{"compound": "Zn3MgSeTe2S", "space_group": "Pm", "method": "WC", "conduction-band effective mass [m_0]": 0.10}
{"compound": "ZnNbI4", "space_group": "C2/m", "system": "at the lattice parameters of NbCdI4", "method": "rVV10", "DOS within ~0.2 eV of E_F [states/eV per atom]": 0.731}
{"compound": "NbCsCl6", "space_group": "R-3", "method": "DFT-PBEsol", "E_f [eV per atom]": -1.58}
{"compound": "InAuCu2", "space_group": "P4/mmm", "method": "DFT-PBEsol", "Debye temperature derived from elastic moduli [K]": 234.0}
{"compound": "Ga2AsSb", "space_group": "P3m1", "system": "uniaxial strain ε = +2.4% along [11-20]", "method": "DFT-PBEsol", "lowest Γ-point phonon frequency excluding acoustic modes (imaginary reported as negative) [cm^-1]": 36.06}
{"compound": "MgO", "space_group": "R3m", "system": "at the lattice parameters of ZnO", "method": "PET-OMAD-S (machine-learned potential)", "remark": "without LO-TO splitting", "top zone-centre optical mode [cm^-1]": 645, "experimental value": "unstrained MgO (rocksalt, Fm-3m): highest zone-centre phonon = 401 cm⁻¹ (powder, IR absorption)"}
{"compound": "CrCu2ScN", "space_group": "P4/mmm", "method": "DFT (r2SCAN)", "DOS within ~0.4 eV of E_F [states/eV per atom]": 0.580, "DOS spin polarization near E_F [%]": 11.74}
{"compound": "MgLi2SiSe4", "space_group": "I-4", "method": "DFT-PBEsol", "lowest Γ-point phonon frequency excluding acoustic modes (imaginary reported as negative) [cm^-1]": 61.69, "ε_∞ (isotropic average)": 5.000, "polarization-averaged long-wavelength refractive index": 2.236, "n_e − n_o": 0.053}
{"compound": "Mg2In2O5", "space_group": "R3m", "method": "DFT (r2SCAN)", "average volume per atom [A^3/atom]": 12.9}
{"compound": "ScAlRh2", "space_group": "Fm-3m", "method": "DFT (r2SCAN)", "DOS within ~0.2 eV of E_F [states/eV per atom]": 0.125}
{"compound": "AlGaNP", "space_group": "R3m", "method": "hybrid DFT (HSE06)", "calculated bandgap [eV]": 0.00}
{"compound": "Li2Rb2TeSe", "space_group": "Imma", "system": "uniaxial strain ε = +1% along [001]", "method": "DFT (r2SCAN)", "lowest Γ-point phonon frequency excluding acoustic modes (imaginary reported as negative) [cm^-1]": 55.39, "ε_∞ (isotropic average)": 3.926, "polarization-averaged long-wavelength refractive index": 1.982}
{"compound": "Al", "space_group": "I4/mmm", "method": "vdW-DF3-opt1", "DOS within ~0.2 eV of E_F [states/eV per atom]": 0.438}
{"compound": "Cd3PBrI2", "space_group": "Pm", "system": "uniaxial [010] strain of +1.5%, laterally clamped", "method": "DSH", "calculated bandgap [eV]": 2.92}
{"compound": "Sn2Rb2PSb", "space_group": "P3m1", "method": "DFT-PBEsol", "remark": "without LO-TO splitting", "top zone-centre optical mode [cm^-1]": 263}
{"compound": "V2ZrHfGe2", "space_group": "I4mm", "method": "MACE-MPA-0 (machine-learned potential)", "average volume per atom [A^3/atom]": 16.9}